DFT results

Crystal; Symmetry; System; Theory; Remark; Calculated band gap [eV]; measured
tetragonal KAlSe2; I4/mcm, No. 140; +2.4% biaxial strain in (001), no Poisson relaxation; B3LYP; -; 4.2; -
tetragonal PbHfN2; P4/nmm, No. 129; -; DFT (LDA); -; 0.7; -
orthorhombic La2RuFeSi4; Amm2, No. 38; -; PBEsol+DMFT; -; 0.0; -
alpha-germanium selenide; -; uniaxial strain ∥ [010]: +0.75%; QSGW; -; 1.5; unstrained GeSe (orthorhombic, Pnma): band gap 1.16 eV
Mo6Al7; R-3m; -1% uniaxial strain along [0001]; DFT-HSE06; -; 0.0; -
orthorhombic Na2BrI; Imma, No. 74; -; WC; -; 3.5; -
tetragonal CdBe2HgS4; I-42m, No. 121; -; DFT-HSE06; -; 2.7; -
cubic BaSrAgBi; F-43m, No. 216; (111) in-plane biaxial strain of +1%; DFT-r2SCAN; -; 0.2; -
trigonal Ga3Y4BN8; P3m1, No. 156; -; DFT-HSE06; -; 1.3; -
Ni2AuSn; Amm2; -; DFT-PBEsol; -; 0.0; -
monoclinic Ge6SSe2Te3; C2/m, No. 12; -; DFT-PBEsol; doubtful: the gap is so narrow that the bands may be crossed or inverted; 0.1; -
monoclinic Ga2Sc3N5; C2/m, No. 12; -; r2SCAN0; -; 3.3; -
tetragonal calcium carbide (CaC2); I4/mmm, No. 139; under an applied pressure of 4 GPa; DFT-HSE06; -; 2.2; -
orthorhombic V2Pd; Cmcm, No. 63; -; DFT-PBEsol; -; 0.0; -
TaO2; I41/amd; -; DFT-HSE06; -; 0.0; TaO2 (P42/mnm): band gap 0.3 eV (film, spectroscopic ellipsometry)
tetragonal carbon disulfide (CS2); P42/mnm, No. 136; -; HSE06+D3; -; 4.1; -
tetragonal Y5CoAu4; P4/mmm, No. 123; -; DFT-HSE06; -; 0.0; -
SnNi2SeS2; C2/m; -; DFT-HSE06; -; 0.0; -
trigonal Ti3VC2P2; P-3m1, No. 164; uniaxial strain ∥ [0001]: +1.2%; DFT-HSE06; -; 0.0; -
tetragonal HfW2N; P4/nmm, No. 129; -; DFT-HSE06; -; 0.0; -
hexagonal vanadium digermanide (VGe2); P6222, No. 180; (11-20) in-plane biaxial strain of +1.2%; DFT-r2SCAN; -; 0.0; -
hexagonal Ti4NiGaN2; P-6m2, No. 187; uniaxial ε_[1-100] = -1.5%, ε⊥ = 0; BLYP; -; 0.0; -
monoclinic arsenic monoselenide (AsSe); P21/c, No. 14; uniaxial strain ∥ [010]: +2%; SCAN0; -; 2.6; unstrained AsSe (amorphous): optical gap 2.0 eV (approximate)
hexagonal NbCo2; P63/mmc, No. 194; +1.6% biaxial strain in (0001), no Poisson relaxation; DFT-HSE06; -; 0.0; unstrained NbCo2 (MgCu2 type, Fd-3m): band gap 0 eV (a metal, no gap)
tetragonal YAg2Ga2; I4/mmm, No. 139; under an applied pressure of 10 GPa; vdW-DF; -; 0.0; -
rhombohedral Na2OsCl6; R-3, No. 148; (0001) in-plane biaxial strain of -1.5%; DFT-HSE06; doubtful; 1.5; -
SnBi4S7; Cm; -; B3PW91; -; 1.4; -
monoclinic VPt2SSe5; Cm, No. 8; -; rev-vdW-DF2; -; 0.0; -
hexagonal Rn; P63/mmc, No. 194; -; r2SCAN+rVV10; -; 5.4; -
tetragonal HfTaNb2Ni4Si8; I4mm, No. 107; spin-unpolarized; OFR2; -; 0.0; -
monoclinic TaNbC2; P2/m, No. 10; P2/m atomic arrangement; DFT-r2SCAN; -; 0.0; -
tetragonal Cd3W2N6; I4/mmm, No. 139; -; DFT-PBEsol; -; 0.0; -